PET-OMat-S (machine-learned potential) run on Zn3SSeTe [P3m1] finished: atomic volume = 24.4 Å³/atom
PBE run on diamond (C) finished: atomic volume = 5.7 Å³/atom [experimental value: volume 5.67 Å³/atom (303 K, diffraction)]
GFN1-xTB (tight binding) run on ordered Ge0.5Si1.5C3 [#160], at 8 gigapascals finished: atomic volume = 10.0 Å³/atom
MACE-MPA-0 (machine-learned potential) run on Mo6IrPt intermetallic [#200] finished: atomic volume = 15.5 Å³/atom
PBE run on Sb3In2 [#164] finished: atomic volume = 30.8 Å³/atom
r2SCAN run on NbSiC2 [#156] finished: atomic volume = 12.2 Å³/atom
MACE-MPA-0 (machine-learned potential) run on Pd2Cu2InGa intermetallic [#187] finished: atomic volume = 15.2 Å³/atom
PBEsol run on HfNbCr2Mo4 intermetallic [#123], +1% axial strain in the [001] direction finished: atomic volume = 15.1 Å³/atom
r2SCAN run on In2Al3PAs4 [#8] finished: atomic volume = 24.4 Å³/atom
PBEsol run on ordered Ta0.5Nb0.5Ru3 [#123], +1.5% axial strain in the [100] direction finished: atomic volume = 14.4 Å³/atom
PBE run on Sr2Mn2O5 [P4/mmm], spins alternating (100) planes finished: atomic volume = 12.6 Å³/atom [experimental value: Sr2Mn2O5 (Pbam): volume 12.58 Å³/atom (diffraction)]
PBE+U run on cesium sodium manganese oxide (CsNa7Mn2O6) [#12] finished: atomic volume = 17.5 Å³/atom